Simulation summary

Within DFT-PBEsol, SmNiFeSn2 in #119 (at 4 GPa) is found to have a cell volume per atom of 19.4 Å³/atom.

Within DFT (r2SCAN), MgAl2SnO6 in R32 (at 8 GPa) is found to have a cell volume per atom of 9.2 Å³/atom.

Within DFT-PBE, Li3PS2Se2 in #42 is found to have a cell volume per atom of 21.8 Å³/atom.

Al4Se3S in P3m1 (+1% uniaxial strain along [11-20]) was studied in PET-OMAD-S+D3(BJ) (machine-learned potential), where its cell volume per atom equals 22.7 Å³/atom.

Ni4CrGeO8 in #216 was studied in PBE+U, where its cell volume per atom equals 10.3 Å³/atom.

Hf2HF in #115 (at 6 GPa) was studied in DFT-PBE, where its cell volume per atom equals 13.6 Å³/atom.

Within DFT (LDA), CsLiO in #194 is found to have a cell volume per atom of 16.1 Å³/atom.

Within DFT-PBE, cubic BaSnO3 in Pm-3m is found to have a cell volume per atom of 14.7 Å³/atom. In the lab, it shows a volume of 13.87 Å³/atom (diffraction).

Within DFT-PBEsol, Ti2IrNiSi2 in #31 ((100)-plane biaxial strain: +1.5%) is found to have a cell volume per atom of 13.8 Å³/atom.

Within DFT-PBEsol, HfTiO4 in #166 is found to have a cell volume per atom of 9.8 Å³/atom.

Within PET-MAD-S 1.6 (machine-learned potential), Pt8Ge3Si5 in #6 is found to have a cell volume per atom of 15.6 Å³/atom.

TaNSe in #14 was studied in DFT (r2SCAN), where its cell volume per atom equals 14.6 Å³/atom.

HfN in #194 (initial space group P63/mmc) was studied in DFT-PBE, where its cell volume per atom equals 11.6 Å³/atom. Experimentally, HfN (Fm-3m) has a volume of 11.53 Å³/atom (diffraction).

alpha-NiS in #194 (+0.75% strain applied along the [1-100] axis) was studied in PET-OMat-S (machine-learned potential), where its cell volume per atom equals 13.3 Å³/atom. Experiment gives unstrained NiS (P63/mmc) a volume of 13.60 Å³/atom (diffraction).

CoAg2Cu in #25 (at 12 GPa) was studied in EAM (force field), where its cell volume per atom equals 13.4 Å³/atom.

Within DFT-PBE, rutile TaO2 in #136 ((001)-plane biaxial strain: +1%) is found to have a cell volume per atom of 12.1 Å³/atom. Measurements on unstrained TaO2 (I41/a) find a volume of 11.31 Å³/atom (diffraction).

Within DFT-PBE, PdSi in #198 is found to have a cell volume per atom of 14.6 Å³/atom. Measurements on PdSi (Pnma) find a volume of 14.65 Å³/atom (diffraction).

Li4AsH in #88 was studied in r2SCAN+D3(BJ)-ATM, where its cell volume per atom equals 14.7 Å³/atom.

Within rev-vdW-DF2, NiO in P4/nmm is found to have a cell volume per atom of 10.4 Å³/atom. Measurements on NiO (Fm-3m) find a volume of 9.08 Å³/atom (diffraction).

Al6P5As in #156 was studied in CHGNet 0.3.0 (machine-learned potential), where its cell volume per atom equals 21.3 Å³/atom.

Within DFT (r2SCAN), HfTi7Si8 in #6 (-1% strain applied along the [010] axis) is found to have a cell volume per atom of 15.0 Å³/atom.

TaWMo2C4 in #187 was studied in DFT-PBE, where its cell volume per atom equals 12.4 Å³/atom.

Within DFT (r2SCAN), CuBi in R-3m is found to have a cell volume per atom of 21.6 Å³/atom.

Within PBE+rVV10L, rock-salt InN in Fm-3m is found to have a cell volume per atom of 12.9 Å³/atom. In experiments on InN (P63mc), the volume is 15.39 Å³/atom (diffraction).

TiAl3-type NbGa3 (at 10 GPa) was studied in DFT-PBE, where its cell volume per atom equals 15.0 Å³/atom. Experimentally, NbGa3 (I4/mmm) at ambient pressure has a volume of 15.69 Å³/atom (diffraction).

L12 MgAg3 ((001)-plane biaxial strain: +1%) was studied in DFT-PBEsol, where its cell volume per atom equals 17.1 Å³/atom. Experimentally, unstrained MgAg3 (Pm-3m) has a volume of 17.34 Å³/atom (diffraction).

Within bond-order (force field), Cd2ZnTe3 in Imm2 is found to have a cell volume per atom of 31.7 Å³/atom.

Within optB88-vdW, Ba3SnS4 in #221 is found to have a cell volume per atom of 32.0 Å³/atom.

Within DFT-PBEsol, Li2TiGeO5 in P4/nmm (at 15 GPa) is found to have a cell volume per atom of 9.5 Å³/atom.

Within PBE+U, BaCuCoF7 in #5 is found to have a cell volume per atom of 13.8 Å³/atom.

hcp Au in P63/mmc (+1.6% biaxial strain in the (11-20) plane) was studied in PBE+D3, where its cell volume per atom equals 17.3 Å³/atom. As measured, unstrained Au (P63/mmc) has a volume of 17.77 Å³/atom (diffraction).

Within PBE+D4, In5P4As in I-4m2 (-0.75% biaxial strain in the (001) plane) is found to have a cell volume per atom of 26.2 Å³/atom.